DFT results

compound & symmetry & case & method & remark & result & expt. \\
\hline
ilmenite LiNbO$_{3}$ & - & Hf substituting for Nb, substituted fraction x = 1/8 & PBEsol & - & a 5.215 Å; c-axis length 14.15 Å; average of the 6 shortest interatomic distances from the doping site 2.071 Å; atomic volume change ΔΩ/Ω$_{0}$ 0.803 % & - \\
InGaSb2 & P3m1 & - & MACE-MPA-0 (machine-learned potential) & - & cell volume per atom 32.9 Å^3/atom & - \\
CaMgF$_{4}$ & P4/mmm & Na substituting for Ca, substituted fraction x = 1/4 & PBE & - & a 3.673 Å; c-axis length 5.390 Å; average of the 8 shortest interatomic distances from the doping site 2.392 Å; atomic volume change ΔΩ/Ω$_{0}$ -0.458 % & - \\
HfTiO4 & P-421m & neutral H interstitial, 24-atom cell, from the pure elements & LAK & doubtful: it includes the strain energy of another functional's geometry & defect formation energy 0.79 eV & - \\
Ta$_{3}$WMo$_{2}$ & Amm2 & neutral Ta-on-Mo antisite defect (8-fold site), 24-site supercell & r²SCAN & - & DOS within ~0.4 eV of E$_{F}$ 0.709 states/eV per atom & - \\
ThCu2Si2 & I4/mmm & La substituting for Th, 1 in 5 & r²SCAN & - & a 4.123 Å; c-axis length 9.775 Å; average of the 16 shortest interatomic distances from the doping site 3.182 Å; atomic volume change ΔΩ/Ω$_{0}$ 0.554 % & - \\
TiAuAg$_{2}$ & P4/mmm & (110) facet, 4.8 Å thick film & PBEsol & - & calculated band-gap energy 0.00 eV & - \\
FeB-type TiSi & Pnma & (010) surface, 7.3 Å film & PBE & - & DOS within ~0.2 eV of E$_{F}$ 0.691 states/eV per atom & - \\
bcc Ta & - & neutral C interstitial, relative to the pure elements, supercell of 32 atoms & MACE-MPA-0 (machine-learned potential) & - & defect formation energy -1.18 eV & - \\
Y$_{2}$ScAlN$_{4}$ & R3m & - & PBE & - & bulk modulus 179 GPa & - \\
anatase (TiO$_{2}$) & - & Nb substituting for Ti, substituted fraction x = 1/10 & PBEsol & - & a 3.801 Å; c-axis length 9.543 Å; average of the 6 shortest interatomic distances from the doping site 1.973 Å; atomic volume change ΔΩ/Ω$_{0}$ 1.256 % & - \\
TiMoTe$_{4}$ & P-6m2 & neutral vacant Ti site, 24-site supercell & rev-vdW-DF2 & - & average outward breathing displacement of the defect's nearest neighbours 0.015 Å; largest host-atom relaxation distance 0.033 Å & - \\
ordered Ga$_{0.75}$Al$_{0.25}$Sb & P3m1 & (11-20) facet, 8.6 Å thick film & PBEsol & - & E$_{vac}$ − E$_{CBM}$ 3.97 eV & - \\
Al2NP & R3m & (11-20) surface, 7.0 Å film & PBE & - & surface energy per unit area 0.47 J m⁻² & - \\
wolframite-type MnMoO$_{4}$ & - & (001) facet, 5.0 Å thick film & PBE & not the ground state & E$_{vac}$ − E$_{CBM}$ 4.38 eV & - \\
rutile IrO$_{2}$ & - & (100) facet, 4.5 Å thick film & PBE & - & electron work function 5.88 eV & - \\
Fe$_{2}$Si & I4/mmm & (001) facet, 13.2 Å thick film & LDA & doubtful: it includes the strain energy of another functional's geometry & surface energy per unit area 3.74 J m⁻² & - \\
InCl & Cmcm & - & PBEsol & - & cell volume per atom 27.4 Å^3/atom & InCl (P213): volume 29.56 Å³/atom (diffraction) \\
WMo$_{2}$Si$_{6}$ & Immm & (001) facet, 14.4 Å thick film & PBEsol & - & electron work function 4.87 eV & - \\
cotunnite-type BaBr$_{2}$ & - & Se substituting for Br (3-fold site), substituted fraction x = 1/16 & SevenNet-0+D3(BJ) (machine-learned potential) & - & ΔE$_{sub}$ 2.26 eV & - \\
PtNiGeSi & P21/m & (010) surface, 5.3 Å film & PBE & - & surface energy per unit area 1.39 J m⁻² & - \\
BaSrZrMnO6 & Pmmm & - & PW91 & not the ground state & magnetic moment per atom 0.30 μB per atom & - \\
ordered W$_{0.5}$Mo$_{0.5}$N & Pmm2 & neutral vacant W site, relative to the pure elements, supercell of 32 atoms & PBE & - & defect formation energy -2.17 eV & - \\
β-Si$_{3}$N$_{4}$ & P6$_{3}$/m & (0001) facet, 7.3 Å thick film & BLYP & doubtful: it includes the strain energy of another functional's geometry & surface energy per unit area 2.60 J m⁻² & Si3N4 (phase not stated): mean surface energy 1.8 J/m² (powder, clean, not oxidised) \\